Measurements on unstrained Ta (Im-3m) find a plasma energy of 6.2 eV and a plasma energy of 7.2 eV (295 K, Drude fit). When elemental tantalum in Im3̄m, #229 (-0.5% equibiaxial strain in (111)) is calculated with optB86b-vdW, the density of states within about 0.2 eV of the Fermi level is 1.359 states/eV per atom, the mean Fermi velocity is 5.941 10⁵ m/s, the Drude plasma energy (mean over directions) is 8.985 eV, the Drude plasma energy (in the basal plane) is 8.988 eV, the Drude plasma energy (along c) is 8.981 eV and the resistivity times mean free path, ρλ (mean over directions) is 4.170 10⁻¹⁶ Ω m².
When Co₄FeMn in P6/mmm, #191 (uniaxial [0001] strain of +2.4%) is calculated with r²SCAN (remark: doubtful), the density of states within about 0.2 eV of the Fermi level is 0.904 states/eV per atom, the spin polarisation near the Fermi level is -50.99 %, the largest spin moment on one atom is 3.987 μB, the energy relative to the unstrained cell is 6.266 meV/atom and the uniaxial stress, positive in tension is 5.228 GPa.
When Al7As4Sb3 in R3m is calculated with GGA-PBEsol, the elastic constant C13 is 33.59 GPa, the elastic constant C33 is 123.4 GPa, the elastic constant C44 is 29.57 GPa, the Poisson's ratio (Hill average) is 0.270, the Vickers hardness (empirical estimate) is 5.108 GPa and the longitudinal speed of sound in a polycrystal is 5.196 km/s.
When beta-divanadium pentoxide (uniaxial [100] strain of +1.2%) is calculated with PET-MAD-S 1.6+D3(BJ) (machine-learned potential), the lowest optical phonon at the zone centre (negative if imaginary) is 93.10 cm⁻¹.
We ran PET-OMat-S+D3(BJ) (machine-learned potential) on GeN₈Sn₃Zn₄ in P1, #1 (at 10 GPa) and found that its lowest optical phonon at the zone centre (negative if imaginary) is 93.65 cm⁻¹.
We ran GGA-PBEsol on Be3Cd2Zn2Se7 in R3m (remark: doubtful) and found that its mean electronic relative permittivity is 7.009, its mean lattice thermal conductivity at 300 K is 6.956 W/(m K), its lattice thermal conductivity across the c axis at 300 K is 8.177 W/(m K), its lattice thermal conductivity along the c axis at 300 K is 4.516 W/(m K), its mean lattice thermal conductivity at 300 K with a single isotope of each element is 7.338 W/(m K) and its long-wavelength refractive index (mean over directions) is 2.647.
When Sr2MgZr3N6 in C2/m is calculated with r²SCAN (remark: doubtful), the electron effective mass is 0.33 electron masses.
When FIOSn₂ in Cmme, #67 is calculated with SevenNet-l3i5+D3(BJ) (machine-learned potential), the elastic Debye temperature is 195.2 K.
When unstrained BaZnO2 (P3121) is measured, the volume is 16.84 Å³/atom (diffraction). We ran MACE-MPA-0+D3(BJ) (machine-learned potential) on barium zinc oxide in P3₁21, #152 (uniaxial [0001] strain of -1.2%) and found that its volume is 17.2 Å³ per atom.
When zinc-blende cobalt mononitride (at 12 GPa) is calculated with HSE (remark: without LO-TO splitting), the highest zone-center phonon is 714 cm⁻¹.
When NbSi₂TaW₂ in Fmm2, #42 is calculated with WC, the calculated band gap is 0.00 eV.
We ran GGA-PBEsol on Zn3NF3 in Pm-3m and found that its hole mass (harmonic mean over directions) is 0.709 m_e, its shear modulus (Hill average) is 56.29 GPa, its Young's modulus (Hill average) is 149.0 GPa, its elastic constant C11 is 220.7 GPa and its elastic constant C12 is 100.3 GPa.
We ran HSE06+D3(BJ) on BiAlSb2S6 in R3m and found that its volume is 22.0 Å³ per atom.
When SSe₂ in C2, #5 is calculated with HSE06+D3, the calculated smallest direct gap is 2.861 eV.
When CaIr₂SiSn in I4mm, #107 is calculated with GGA-PBEsol (remark: without LO-TO splitting), the highest zone-center phonon is 390 cm⁻¹.
When Ba4AsSe2Br in P2/m (on the lattice of Ba4AsSe2Cl) is calculated with r²SCAN, the lowest optical phonon at the zone centre (negative if imaginary) is 49.71 cm⁻¹.